compound & symmetry & experiment & method & volume per atom [Å^3/atom] \\
\hline
Ta$_{3}$CN$_{2}$ & Ama2, orthorhombic & - & PET-OMat-S (machine-learned potential) & 12 \\
CoNiGeSi & P21/m & - & PBEsol & 12 \\
ordered Sc$_{0.5}$Ga$_{0.375}$Al$_{0.125}$N & Cm, monoclinic & - & PBEsol & 10 \\
ordered Mg$_{0.75}$Zn$_{0.25}$Se & P-43m, cubic & - & PBEsol & 25 \\
Ni2CuAg3 & Amm2 & - & PBE & 15 \\
LiI (lithium iodide) & Fm-3m, cubic & volume 27.00 Å³/atom (diffraction) & PBEsol & 26 \\
ScAlN2 & P-4m2 & - & PBE & 13 \\
AlCrMo & I4mm, tetragonal & - & SevenNet-l3i5 (machine-learned potential) & 14 \\